Calculated properties

As measured, ZnCO3 (R-3c) has a volume of 9.39 Å³/atom (diffraction). LDA predicts that smithsonite (ZnCO3) (R-3c) has a mean atomic volume of 8.9 A^3/atom. PBEsol gives BaMnSn (P4/nmm, no. 129) a mean atomic volume of 28.9 A^3/atom. r2SCAN gives SrSb2SnO6 (R3) (+4.5% uniaxial strain along [0001]) (remark: doubtful) a mean atomic volume of 18.6 A^3/atom. MACE-MPA-0 (machine-learned potential) gives MgHfAu2Si2 (P-6m2) a mean atomic volume of 17.5 A^3/atom. PBEsol gives Cd4S2SeTe (I-42m, no. 121) a mean atomic volume of 27.7 A^3/atom. WC predicts that AuC2Rb (P4_2/mmc, no. 131) has a mean atomic volume of 26.4 A^3/atom. HSE06 predicts that ClCsF (I4/mmm, no. 139) has a mean atomic volume of 29.5 A^3/atom. MACE-MPA-0 (machine-learned potential) predicts that SSeZn2 (I-42d, no. 122) (-1% biaxial strain in the (110) plane) has a mean atomic volume of 21.7 A^3/atom.